Computed values

LaScNi4In2 in P-6m2 was studied in DFT-HSE06 (remark: without LO-TO splitting), where its top zone-centre optical mode equals 244 cm-1.
Within r2SCAN+rVV10, Cu3InAl2 in P4/mmm is found to have a volume per atom of 14.2 A^3/atom.
Within DFT-r2SCAN, BaSrBiBr in R-3m is found to have a highest phonon frequency at q = 0 for the cell used in the calculation of 124.4 cm-1.
Within WC, platinum manganese in Pmma is found to have a DOS within ~0.4 eV of EF of 0.646 states/eV per atom and a highest spin moment of any atom of 3.274 μ_B. Measurements on MnPt (tetragonal, P4/mmm) find an ordered moment of 4.3 μB (for Mn, 290 K).
Within HSE12s, ScGa3Se4Te2 in C2 (remark: doubtful: it includes the strain energy of another functional's geometry) is found to have an enthalpy of mixing ΔH_mix from the Immm end members Sc2Se2Te and Ga2Se2Te of 56.00 meV atom⁻¹.
AsP in P-3m1 (at 4 GPa) was studied in r2SCAN+D3(BJ) (remark: without LO-TO splitting), where its top zone-centre optical mode equals 434 cm-1.
Within PET-OMat-S (machine-learned potential), NiGaSb in R-3m is found to have a bulk modulus B0 of 89 GPa.
WTi in Fd-3m was studied in DFT-HSE06 (remark: doubtful: it includes the strain energy of another functional's geometry), where its formation energy equals 0.03 eV atom⁻¹.
lithium tetraiodoaluminate in I-4 was studied in vdW-DF-cx, where its effective mass of electrons equals 0.89 m₀.
Ti2CS in R3m was studied in WC, where its volume per atom equals 12.2 A^3/atom. As measured, Ti2CS (P63/mmc) has a volume of 12.49 Å³/atom (diffraction).
Within rMS-RPBEl, trigonal BaSi2 in P-3m1 (-1.6% uniaxial strain along [11-20]) is found to have a calculated bandgap of 0.00 eV. In experiments on unstrained BaSi2 (Pnma), the band gap is 1.24 eV (diffuse reflectance).
Ni2Ga2Sn in P-3m1 (-4.5% biaxial strain parallel to (0001), zero out-of-plane strain) was studied in HSE03, where its minimum optical phonon frequency ω_min at the Γ point (imaginary modes negative) equals 134.7 cm-1.
Within PET-MAD-S 1.6+D3(BJ) (machine-learned potential), KHTe in P1 (remark: doubtful) is found to have a volume per atom of 28.3 A^3/atom.
Bi4SeS3Te2 in Pm was studied in DFT (LDA), where its calculated bandgap equals 0.89 eV.
TiNb2Ru in F-43m (at 9 GPa) was studied in PBEsol+DMFT, where its largest screened d-shell local moment in the paramagnetic phase equals 0.136 μ_B, its largest instantaneous d-shell magnetic moment equals 1.746 μ_B and its mass enhancement m*/m equals 1.127.
Ga2SeTe2 in Imm2 (+2% (001) biaxial strain) was studied in LC-ωPBE, where its calculated Eg^dir equals 6.394 eV. In the lab, unstrained Ga2SeTe2 (defect zincblende with ordered vacancy planes, F-43m) shows a band gap of 1.22 eV (optical transmission and reflectance).
WNi3Zn2 in P4/mmm was studied in r2SCAN+rVV10, where its DOS within ~0.2 eV of EF equals 0.509 states/eV per atom.
Cu3TaS3Te in R3m was studied in DFT-r2SCAN, where its volume per atom equals 22.0 A^3/atom.
BaPtZn2Si in I4mm was studied in DFT-r2SCAN, where its formation energy equals -0.55 eV atom⁻¹.
Within DFT-r2SCAN, Ca2NBr in R3m is found to have a volume per atom of 20.6 A^3/atom.
AuAgSn in P4/nmm was studied in PET-OMAD-S (machine-learned potential), where its bulk modulus B0 equals 89 GPa.
GaAlSb2 in P2/m was studied in SCAN+rVV10 (remark: doubtful: it includes the strain energy of another functional's geometry), where its formation energy equals -0.03 eV atom⁻¹.
CaBO3 in P1 was studied in DFT-HSE06, where its calculated Eg^dir equals 6.561 eV.
KC2O2 in C2/m was studied in DD-PBE0, where its calculated Eg^dir equals 6.297 eV.
Zn7P in Fm-3m was studied in DFT-PBEsol, where its minimum optical phonon frequency ω_min at the Γ point (imaginary modes negative) equals 21.49 cm-1.
Within MACE-MPA-0 (machine-learned potential), Sn4S5 in I4/m is found to have a volume per atom of 24.8 A^3/atom.
Cd3MgSe2Te2 in P3m1 was studied in DFT (LDA), where its volume per atom equals 30.0 A^3/atom.
Ba2MgS2Cl2 in I4/mmm was studied in DFT-PBEsol, where its volume per atom equals 26.9 A^3/atom.
Within GFN1-xTB (tight binding), GeSi9 in Imm2 is found to have an effective mass of electrons of 0.40 m₀.
Within MACE-MPA-0 (machine-learned potential), Ga3AlP2Sb2 in P3m1 is found to have a formation energy of -0.27 eV atom⁻¹.
Ba2CaSnS4 in P2/m was studied in DFT-PBEsol, where its mean high-frequency relative permittivity equals 6.760 and its long-wavelength index of refraction (isotropic average) equals 2.600.
Hf2Ta3Rh in R-3m was studied in OFR2, where its volume per atom equals 18.6 A^3/atom.